Computed values

At the vdW-DF-C09 level, rock-salt tin monosulfide shows an enthalpy of formation of -0.68 eV/atom. As measured, SnS (Pnma) has a formation enthalpy of -100 kJ/mol. According to r2SCAN, orthorhombic Ag6ZnSn (Pmm2, #25) has a density of states within about 0.2 eV of the Fermi energy of 0.322 states/eV per atom. At the PBEsol level, trigonal YScInN3 (P3m1, #156) shows a Hill-averaged shear modulus G_H of 106.0 GPa, a Young's modulus (Voigt–Reuss–Hill average) of 267.0 GPa, a C11 of 355.2 GPa, a C12 of 112.6 GPa and a C13 of 97.67 GPa. According to LAK, tetragonal HfMoS5 (I4mm, #107) has a density of states within about 0.2 eV of the Fermi energy of 0.513 states/eV per atom. According to PBEsol, cubic K2RbBiCl6 (Fm-3m, #225) (at 3 GPa) has a lattice constant a of 10.92 Å, a mass density of 2.988 g/cm³, a mean NN distance of 2.889 Å, a shortest Rb–neighbor distance in the first coordination shell of 2.840 Å, a d_max from Rb to its first coordination shell of 2.840 Å and a relative volume change of -11.84 %. At the PBE level, monoclinic Cu2Ag5In3 (Pm, #6) (-1.5% biaxial strain in the (001) plane) shows an average volume per atom of 18.9 Å³ per atom. At the vdW-DF-cx level, HfTiO4 (R-3m) (remark: doubtful: it includes the strain energy of another functional's geometry) shows an enthalpy of formation of -3.31 eV/atom. As measured, HfTiO4 (orthorhombic alpha-PbO2 type, disordered, Pbcn) has a formation enthalpy of -2034 kJ/mol (powder, 298 K, oxide-melt solution calorimetry with tabulated oxide enthalpies). According to SevenNet-0 (machine-learned potential), rhombohedral CuMnTe2 (R-3m, #166) has a C44 of 29.12 GPa, a VRH Poisson's ratio of 0.326, a longitudinal sound velocity v_l (polycrystalline) of 3.657 km s⁻¹, a S-wave velocity of the polycrystalline material of 1.858 km s⁻¹ and a Debye temperature derived from elastic moduli of 221.9 K. According to r2SCAN, Y2TaNbO8 (P2) has a shortest Nb–neighbor distance in the first coordination shell of 1.854 Å and a d_max from Nb to its first coordination shell of 1.977 Å. According to PBEsol, rhombohedral Li2GeWTe6 (R3, #146) has an enthalpy of formation of -0.17 eV/atom. According to PBEsol, orthorhombic ordered Mg0.4Zn0.6O (Imm2, #44) (+0.5% biaxial strain in the (010) plane) has an electron band mass of 0.23 m₀. At the PBEsol level, orthorhombic barium titanate (Amm2, #38) shows an average volume per atom of 12.7 Å³ per atom. When it is measured, the volume is 12.85 Å³/atom (diffraction). According to GW (G0W0 from PBE), galena (lead sulfide) (-0.5% biaxial strain in the (001) plane) has a calculated minimum direct band gap of 0.793 eV. As measured, unstrained PbS (rocksalt, Fm-3m) has a smallest direct gap of 0.41 eV (300 K). According to PBEsol, famatinite-type Ga0.75Al0.25As (+2% uniaxial strain along [100]) has an electron band mass of 0.04 m₀. At the B3LYP level, orthorhombic NaCaAsO4 (Pnma, #62) (+4.5% biaxial strain in the (001) plane) shows a calculated energy gap of 5.54 eV. At the PBEsol level, cubic NaEuHfWO6 (F-43m, #216) shows an enthalpy of formation of -2.74 eV/atom. At the PW91 level, rhombohedral MgZnGe2O6 (R3, #146) shows an electron band mass of 0.28 m₀. According to r2SCAN+rVV10, orthorhombic Al3B5N8 (Amm2, #38) (at 6 GPa) has an average volume per atom of 9.6 Å³ per atom. At the PBE+D3(BJ) level, trigonal ordered In0.25Al0.75N (P3m1, #156) (at 5 GPa) shows an average volume per atom of 11.4 Å³ per atom. At the MACE-MPA-0 (machine-learned potential) level, trigonal CuZnO2 (P3m1, #156) shows a Hill-averaged shear modulus G_H of 23.14 GPa, a Young's modulus (Voigt–Reuss–Hill average) of 65.43 GPa, a C11 of 164.2 GPa, a C12 of 123.4 GPa, a C13 of 96.88 GPa and a C33 of 173.1 GPa. At the PBE level, monoclinic GeHf2O6 (C2, #5) shows an orientationally averaged effective hole mass (harmonic average) of 3.963 m₀. According to PBEsol, 2H-barium manganite (P63/mmc, #194) (at 3 GPa) (remark: not the ground state) has an average volume per atom of 13.1 Å³ per atom. When BaMnO3 (P63/mmc) at ambient pressure is measured, the volume is 13.54 Å³/atom (diffraction). At the r2SCAN level, orthorhombic LaNiHgSi (Cmmm, #65) shows an enthalpy of formation of -0.55 eV/atom. At the PET-MAD-S 1.6 (machine-learned potential) level, orthorhombic Pt3Cu (Pmmm, #47) shows a minimum optical phonon frequency ω_min at the Γ point (imaginary modes negative) of 74.72 cm⁻¹.